Simulation summary

PET-OMat-S (machine-learned potential) run on Ta3Ti5Si8 (space group Pmm2) finished: average volume per atom = 15.3 Å³/atom
optB88-vdW run on Sr2NCl (strontium nitride chloride) (space group R-3m) finished: average volume per atom = 23.0 Å³/atom; vs measured: volume 22.81 Å³/atom (diffraction)
SevenNet-0+D3(BJ) (machine-learned potential) run on AlGaN2 (space group P3m1), P3m1 ordering, 12% unlike pairs finished: average volume per atom = 10.9 Å³/atom
MS2 run on Pb2TiBeSr (space group P4/nmm), (001) plane strained biaxially by +1.5% (remark: doubtful) finished: magnetic moment = 0.36 μ_B/atom
r2SCAN meta-GGA run on Heusler Co2MnSb finished: magnetic moment = 1.50 μ_B/atom
WC run on MnVO4 (space group P21/c) finished: magnetic moment = 0.67 μ_B/atom
GLLB-SC run on Ga2InAlO6 (space group P-3m1), (0001) plane strained biaxially by +1% finished: electron band mass = 0.32 m_0
DFT (PBE) run on HfGeSiO6 (space group P2) finished: electron band mass = 0.69 m_0
PW91 run on KLaSn2Se6 (space group P4/mmm) (remark: doubtful) finished: near-Fermi-level density of states (DOS, window half-width ≈ 0.2 eV) = 0.365 states/eV per atom
HSE06@PBE run on tetragonal rutile tin dioxide, (001) plane strained biaxially by +3% finished: computed minimum direct energy gap = 2.692 eV; vs measured: unstrained SnO2 (rutile, P42/mnm): band gap 3.6 eV (direct, low temperature)
DFT-LDA run on MgZnSe2 (space group P3m1) finished: G_VRH = 18.01 GPa, polycrystalline Young's modulus (Hill) = 49.06 GPa, energy relative to the R-3m phase = -42.41 meV/atom
DFT (PBE) run on PtCo2Fe3 (space group P-3m1) finished: formation energy per atom = -0.04 eV atom⁻¹
MACE-MPA-0 (machine-learned potential) run on Li3FeN2 (lithium iron nitride) (space group Ibam), P = 12 GPa finished: average volume per atom = 8.3 Å³/atom
PBE+D3 run on Sn3C2Ge (space group Cmc21) finished: near-Fermi-level density of states (DOS, window half-width ≈ 0.4 eV) = 0.112 states/eV per atom
DFT (PBEsol) run on Hg2SeTe (space group Amm2) finished: near-Fermi-level density of states (DOS, window half-width ≈ 0.2 eV) = 0.371 states/eV per atom, Fermi velocity averaged over the Fermi surface = 5.792 10⁵ m/s
DFT (PBE) run on ilmenite-type manganese metagermanate finished: largest single-site spin moment (m_max) = 4.398 Bohr magnetons; vs measured: ordered moment 4.6 μB (for Mn, at 4.2 K, by neutron diffraction, on a powder)
r2SCAN+D3(BJ) run on ReMoW2S8 (space group P-6m2) finished: magnetic moment = 0.07 μ_B/atom
DFT (PBE) run on rutile MgF2 (space group P42/mnm), +3% biaxial strain in the (001) plane finished: strain perpendicular to the (001) plane = -1.621 %
DFT (PBEsol) run on MgLi4GeO4 (space group C2/m), P = 5 GPa finished: computed bandgap energy = 0.61 eV
rev-vdW-DF2 run on HfPb2ZnO5 (space group P3m1) finished: density = 8.545 g/cm3, average nearest-neighbor distance ⟨d_NN⟩ = 2.142 Å, lattice parameter a = 3.337 Å, length of lattice vector c = 14.88 Å, ⟨d_NN⟩ (Hf site, 6-fold coordination) = 2.131 Å
r2SCAN+rVV10 run on TaTeF2 (space group P4/mmm) finished: near-Fermi-level density of states (DOS, window half-width ≈ 0.2 eV) = 0.535 states/eV per atom, Fermi velocity averaged over the Fermi surface = 4.837 10⁵ m/s
PBE+D3(BJ) run on zinc-blende gallium arsenide, under uniaxial strain of -4.5% in the [111] direction, other dimensions fixed finished: strain energy = 21.21 meV/atom, uniaxial stress σ (positive in tension) = -6.704 GPa
DFT (PBEsol) run on MnNb2B2 (space group P4/mbm), non-spin-polarized finished: average volume per atom = 11.0 Å³/atom
PET-OMAD-S (machine-learned potential) run on AlIn2BSb4 (space group Cm) finished: formation energy per atom = 0.17 eV atom⁻¹